rev-vdW-DF2 predicts that AlB4N5 (space group Cm, no. 8) has a volume of 9.2 Å³/atom.
GGA-PBE predicts that ordered Ge0.4Si0.6 (space group R-3m, no. 166) (ε_biax = +4.5% in the (11-20) plane) has a volume of 23.3 Å³/atom.
MACE-MPA-0+D3(BJ) (machine-learned potential) gives wurtzite-derived ZnSiN2 (ε_[100] = +0.75%, uniaxial) a volume of 10.4 Å³/atom.
GGA-PBEsol gives LiAsF6 (space group R-3) (remark: doubtful) a volume of 12.3 Å³/atom.
GGA-PBEsol gives PtRhAl4 (space group P4/mmm, no. 123) (ε_[100] = +1.5%, uniaxial) a volume of 17.2 Å³/atom.
GGA-PBEsol predicts that Ti3VO8 (space group Cm, no. 8) (ε_biax = -2% in the (001) plane) has a volume of 11.4 Å³/atom.
GGA-PBEsol gives GaAl7P8 (space group Pm) a volume of 20.4 Å³/atom.
GFN1-xTB (tight binding) predicts that w-BN (space group P6_3mc, no. 186) (ε_biax = +0.75% in the (0001) plane) has a volume of 6.0 Å³/atom. As measured, unstrained BN (F-43m) has a volume of 5.91 Å³/atom (diffraction).
LDA gives ordered Hf0.5Zr0.5O2 (space group Pc, no. 7) (ε_[010] = -2%, uniaxial) a volume of 10.8 Å³/atom.
GGA-PBE gives SnGeS3Se (space group Ima2) (+1.5% biaxial strain in the (001) plane) a volume of 24.1 Å³/atom.
PET-OMat-S (machine-learned potential) gives KLaTi2O6 (space group I-42m, no. 121) (ε_biax = -1.5% in the (001) plane) a volume of 11.9 Å³/atom.
MS2 predicts that rock-salt GeSe has a volume of 21.6 Å³/atom. When GeSe (Pnma) is measured, the volume is 22.57 Å³/atom (diffraction).
PET-OMat-S+D3(BJ) (machine-learned potential) gives PbZnTe2 (space group P-6m2) (at 1.5 GPa) a volume of 33.6 Å³/atom.
rVV10 predicts that SnGe7SSe7 (space group Pm, no. 6) (ε_[001] = +1.5%, uniaxial) has a volume of 25.4 Å³/atom.
PET-OMAD-S+D3(BJ) (machine-learned potential) gives SnSiC2 (space group P63mc) a volume of 12.8 Å³/atom.
PET-OMat-S (machine-learned potential) gives Li3As (space group P6/mmm, no. 191) a volume of 21.7 Å³/atom. Experiment gives Li3As (P63/mmc) a volume of 16.27 Å³/atom (diffraction).